Simulation summary

formula & space group & system & lab value & functional & remark & result \\
\hline
CuPt-ordered In$_{2}$PAs(11$\bar{2}$0) surface & No. 160 & 10.6 Å thick film & - & revPBE & - & EA 3.89 eV \\
In$_{2}$PSb & No. 166 & - & - & PBEsol & - & DOS near E$_{F}$ (about ±0.2 eV) 0.489 states/eV per atom; Fermi velocity averaged over the Fermi surface 7.953 10⁵ m/s \\
NiIrSi$_{2}$ (nickel iridium silicide) & No. 31 & (100) slab, 5.2 Å thick film & - & MACE-MPA-0 (machine-learned potential) & - & surface formation energy 1.90 J/m² \\
MgZnCd$_{2}$O$_{4}$ (magnesium zinc cadmium oxide) & No. 36 & - & - & r2SCAN & - & ΔE$_{f}$ -1.73 eV/atom \\
La2Zn6Sn2Ge & Amm2 & - & - & PET-OMat-S (machine-learned potential) & - & ΔE$_{f}$ -0.40 eV/atom \\
Hf3SSe3Te2 & Cm & sheet, 2 layers & - & r2SCAN+D3(BJ) & - & computed E$_{gap}$ 0.27 eV \\
2H-AgGaO$_{2}$ & - & neutral gallium vacancy, cell size N$_{atoms}$ = 32 & undoped AgGaO2 (3-layer polytype, R-3m): band gap = 2.5 eV (powder, diffuse reflectance) & HSE06 & - & computed widest gap in the density of states around E$_{F}$ 0.774 eV; computed gap between the highest occupied and lowest unoccupied levels 0.000 eV; net magnetic moment of the simulation cell (spin only) 3 Bohr magnetons; highest spin moment of any atom 0.418 Bohr magnetons \\
ZnWO$_{4}$ (zinc tungsten oxide) & No. 13 & (010) slab, 17.5 Å thick film & - & PBE & - & computed E$_{gap}$ 2.95 eV \\
Co$_{3}$Si (cobalt silicide) & No. 194 & (0001) slab, 3.9 Å thick film & - & PBEsol & - & nearest-neighbor distance averaged over all atoms 2.352 Å; slab thickness d between the centres of the outermost atoms 2.059 Å; shortest interatomic contact 2.338 Å \\
zinc-blende GaBi & F-43m & neutral O interstitial, 32-atom cell & - & PBEsol & - & maximum displacement of a host atom from its unrelaxed position 0.668 Å \\
Pd & No. 225 & - & - & PW91 & doubtful & DOS near E$_{F}$ (about ±0.4 eV) 1.668 states/eV per atom \\
HfO$_{2}$ (hafnium oxide) & - & (100) surface slab, thickness: approx. 9 Å & - & revTPSS & - & E$_{vac}$ − E$_{VBM}$ 5.02 eV \\
BiScSeTe$_{2}$ & - & neutral selenium on the tellurium site (next to 2 Bi and 1 Sc) in a sheet, cell size N$_{atoms}$ = 20 & - & PBEsol & doubtful & E$_{vac}$ − E$_{VBM}$ 5.43 eV \\
CoICl & - & two-dimensional crystal & - & PBE & - & net magnetization 0.57 Bohr magnetons per atom \\
RbKH$_{2}$ (rubidium potassium hydride) & No. 166 & (11$\bar{2}$0) slab, 8.3 Å thick film & - & HSE06+D3(BJ) & - & EA 0.88 eV \\
Mg2AsCl & R3m & (11-20) surface, 10.9 Å film & - & PBE & - & computed min. direct gap 0.795 eV \\